compound	space group	system	theory	remark	volume [Å³ per atom]	measured
Ge2 Hf1 O8 Zr1	I-4	+1.5% biaxial strain in the (001) plane	SevenNet-0 (machine-learned potential)	-	10.9	-
cubic zirconium mononitride	-	at 2.5 GPa	SevenNet-l3i5 (machine-learned potential)	-	12.2	ZrN (Fm-3m) at ambient pressure: volume 11.99 Å³/atom (diffraction)
Al1 As4 B3	Imm2	-	GFN1-xTB (tight binding)	doubtful: it relaxed to a cell whose proportions differ from the given one's by over 8%	16.7	-
Au1 Cu1 In2 Sn4	P-3m1	-0.8% biaxial strain in the (10-10) plane	PBEsol	-	24.2	-
ordered Ge0.625Sn0.375	Amm2	at 5 GPa	SCAN	-	25.2	-
La1 O6 Ti1 Y2	P3m1	-	PBE	-	13.5	-
Ag1 Co1 Cu2	C2/m	+3% biaxial strain in the (001) plane	PBE	-	13.6	-
Co1 Ni1 Ru2 Si8	P4mm	at 6 GPa	PET-OMat-S (machine-learned potential)	-	13.6	-
O4 Ru1 W1	P-421m	+1% biaxial strain in the (001) plane	PBEsol	-	10.8	-
Cd4 S6 Si1	Cc	-	AM05	-	23.0	volume 22.78 Å³/atom (diffraction)
Ba2 O6 Sn1 Ti1	Fm-3m	+1.5% biaxial strain in the (110) plane	rigid-ion Morse (force field)	-	13.7	-
ordered Mg0.25Zn0.75O	Amm2	-3.6% biaxial strain in the (010) plane	PET-MAD-S 1.6 (machine-learned potential)	-	11.9	-
FeB-type manganese monoboride	Pnma	-	SevenNet-0 (machine-learned potential)	-	8.3	volume 8.59 Å³/atom (300 K, diffraction)
F4 Mg1 Ni1	Cmmm	-	PET-OMat-S (machine-learned potential)	-	11.4	-
Ca2NiOsO6	P21/c	-	PBE+U	-	11.7	-
MnFePtNi5	P4/mmm	-	MACE-MPA-0 (machine-learned potential)	-	12.0	-
B2 Si1 Ta3	P-3m1	+0.8% uniaxial strain along [0001]	LDA	-	13.3	-
Nb2 O6 Pb1 Sn1	P4/mmm	+1.6% biaxial strain in the (100) plane	PBEsol	-	13.4	-
BaSrTi2O6	Imm2	-	PBE	-	12.8	-
BaCo2AsPO8	R3	-1% biaxial strain in the (0001) plane	PET-OMat-S (machine-learned potential)	-	13.1	-
Au1 Ni1 Sn8	C222	-1% biaxial strain in the (001) plane	PBE	-	24.9	-
cubic cadmium telluride	F-43m	-	PBEsol	-	34.2	volume 34.01 Å³/atom (diffraction)
Nb1 Se2 Ta2 Te4	Cm	+1.5% uniaxial strain along [001]	PBE+D3(BJ)	-	23.7	-
rocksalt lanthanum monotelluride	Fm-3m	-	r²SCAN	-	34.2	volume 33.11 Å³/atom (diffraction)